First-principles data

orthorhombic HfMoSi(010) (No. 62), thickness t = 5.2 Å / PBEsol / work function φ: 4.10 eV
rhombohedral YInGa₂O₆ (No. 146), neutral point defect In_Y, 40-atom supercell, referenced to the pure elements / PET-OMat-S+D3(BJ) (machine-learned potential) / formation energy E_f: 4.77 eV
RuCuAl4 (R-3m), (11-20) surface, 8.1 Å film / LDA / work function φ: 4.64 eV
orthorhombic BAlN₂(010) (No. 31), thickness t = 20.2 Å / PBEsol / electron affinity χ: 4.60 eV
trigonal CaTiO₂Te(112̄0) (No. 156), thickness t = 5.5 Å / MACE-MPA-0 (machine-learned potential) / γ_surf: 0.28 J m⁻²
Mo3CrN4 (P-6m2), In substituting for Mo (site 2 of 2), 1 in 12 / r²SCAN (remark: doubtful) / near-Fermi-level density of states (DOS, window half-width ≈ 0.4 eV): 0.484 states/eV per atom
trigonal Pt₄O₄SeS₃ (No. 156) / rVV10 / atomic volume: 15.1 Å^3/atom
tetragonal ZrTiC₂ (No. 123), neutral point defect Vac_C (next to 2 Ti and 4 Zr), 32-atom supercell, referenced to the pure elements / r²SCAN (remark: doubtful: it includes the strain energy of another functional's geometry) / formation energy E_f: 1.15 eV
alpha-GeTe (R3m), (11-20) surface, 4.2 Å film / PBEsol / γ_surf: 0.28 J m⁻²
tetragonal Cd₂HgTe₃ (No. 119), neutral point defect Cdᵢ, 30-atom supercell, referenced to the pure elements / LDA / formation energy E_f: 0.90 eV
orthorhombic SnGe₂(010) (No. 44), slab thickness 19.3 Å, H-passivated / PBE+D3 (remark: doubtful) / near-Fermi-level density of states (DOS, window half-width ≈ 0.2 eV): 0.018 states/eV per atom
TiNbSi4 (F222) / PBEsol / near-Fermi-level density of states (DOS, window half-width ≈ 0.2 eV): 0.255 states/eV per atom
monoclinic Ge₄SSe₃ (No. 6) / rVV10 / cell parameter a: 4.508 angstrom / b-axis lattice constant: 3.888 angstrom / c-axis length: 11.13 angstrom / mass density: 4.761 g cm⁻³ / mean nearest-neighbor separation: 2.569 angstrom / lattice parameter β (conventional cell): 90.35 deg
tetragonal lanthanum orthoniobate, point defect Ba_La, site fraction 1/4 / LDA / M_tot per cell: 0.999 μB / largest local spin magnetic moment μ_spin: 0.076 μB
monoclinic AgCuAl₂ (No. 10), neutral point defect Vac_Ag, 32-atom simulation cell / PBE / near-Fermi-level density of states (DOS, window half-width ≈ 0.4 eV): 0.361 states/eV per atom
orthorhombic Sn₂SSe(100) (No. 31), thickness t = 6.2 Å / PET-MAD-S 1.6 (machine-learned potential) / γ_surf: 0.51 J m⁻²
tetragonal Ti₄CN(100) (No. 119), thickness t = 6.2 Å / PBE / work function φ: 2.98 eV
orthorhombic boron nitride (No. 42) / rSCAN / calculated E_g (direct): 5.088 eV [measured: BN (hexagonal (h-BN), P63/mmc): smallest direct gap 6.45 eV (film, doped, 300 K, photocurrent excitation spectroscopy)]
trigonal BaCd₂Sb₂ (No. 164) / LDA (remark: doubtful: it includes the strain energy of another functional's geometry) / E_f: -0.53 eV atom⁻¹
3R-moly disulfide, 2D sheet, 3 monolayers / LDA (remark: doubtful) / ionization energy: 5.53 eV [measured: MoS2 (2H monolayer, P63/mmc): ionisation energy 6.02 eV (monolayer, UPS)]
CdCl2-type cobaltous chloride, 2D sheet, layer number N = 1 / LAK / electron affinity χ: 5.26 eV
NaCl-type magnesium telluride(001), thickness t = 11.9 Å / TPSS / ionization energy: 5.07 eV
galena (PbS) (Fm-3m), (001) surface, 15.0 Å film / PBEsol / ionization energy: 4.28 eV [measured: PbS (Fm-3m): ionisation energy 5 eV (photoemission threshold)]
Ga₄SeS₃, 2D sheet / PBE (remark: doubtful) / ionization energy: 6.06 eV